First-principles data

Task: estimate the MACE-MPA-0 (machine-learned potential) result for Pb₃ZnTaNbO₉ [P3m1] (remark: without LO-TO splitting).
Answer: highest-frequency Γ mode without LO–TO splitting 756 1/cm

Q: What does GGA-PBEsol give for RhSb2 [P21/c] (+2.4% uniaxial strain along [100], other dimensions held)?
A: The strain energy per atom is 7.334 meV/atom and the uniaxial stress (tension positive) is 4.618 GPa.

Task: estimate the HSE result for LiSr₂CuO₄ [P4/mmm].
Answer: E_f -1.97 eV atom⁻¹

Q: What does LAK give for NbO (niobium(II) oxide) [P4/nmm]?
A: The DOS near E_F (about ±0.2 eV) is 0.736 states/eV per atom and the mean Fermi velocity ⟨v_F⟩ is 3.115 10⁵ m/s.

Q: What does HSE give for AgAuAl₂O₄ [P6̄m2]?
A: The computed E_gap is 1.55 eV.

Task: estimate the GGA-PBEsol result for Mn3Fe3Pt2Ni2 [P4mm] (at 1.5 GPa).
Answer: DOS near E_F (about ±0.2 eV) 0.811 states/eV per atom, DOS spin polarization near E_F -4.04 % and highest spin moment of any atom 3.497 Bohr magnetons

Task: estimate the HSE result for Mg₃TeSe₂ [Immm] (+2% biaxial strain parallel to (010)).
Answer: cell volume per atom 22.8 Å^3/atom

Task: estimate the r²SCAN result for Fe₆PtNi₂ [P3̄m1] (remark: doubtful: it includes the strain energy of another functional's geometry).
Answer: E_f 0.03 eV atom⁻¹

In the lab, unstrained HfO2 (monoclinic, P21/c) shows a smallest direct gap of 5.61 eV (powder, 300 K, diffuse reflectance).
Q: What does GLLB-SC give for HfO₂ (hafnium dioxide) [Pbcn] (uniaxially strained by -0.75% along [001])?
A: The computed minimum direct energy gap is 7.971 eV.

Task: estimate the HISS result for CoNi₄Cu₃ [P2/m] (+2% biaxial strain parallel to (001)).
Answer: computed E_gap 0.00 eV

Task: estimate the PBEsol+D3(BJ) result for In₃GaN₄ [P3m1] (remark: doubtful: it includes the strain energy of another functional's geometry).
Answer: E_f -0.15 eV atom⁻¹

Q: What does PET-OMat-S (machine-learned potential) give for Sc₂Co₄SnGe [P4/nmm]?
A: The C44 is 82.68 GPa, the VRH Poisson's ratio is 0.278, the v_L (polycrystal) is 5.606 km s⁻¹, the speed of sound (shear waves, polycrystal) is 3.108 km s⁻¹ and the Debye characteristic temperature from elastic data is 426.6 K.

Q: What does GAM give for Mg2ScNi9 [R-3m] (+2% biaxial strain in the (0001) plane)?
A: The DOS near E_F (about ±0.4 eV) is 1.067 states/eV per atom, the DOS spin polarization near E_F is -44.97 % and the highest spin moment of any atom is 0.403 Bohr magnetons.

Q: What does AM05 give for CoPd₂RuGe₈ [C2] (remark: doubtful: it includes the strain energy of another functional's geometry)?
A: The E_f is -0.26 eV atom⁻¹.

As measured, unstrained GeSe (Pnma) has a smallest direct gap of 1.15 eV (single crystal, room-temperature absorption).
Q: What does LMBJ give for α-germanium(II) selenide [Pnma] (+3% biaxial strain parallel to (001))?
A: The computed minimum direct energy gap is 1.284 eV.

Q: What does r²SCAN give for Na₃LiS₄ [Amm2]?
A: The cell volume per atom is 24.9 Å^3/atom.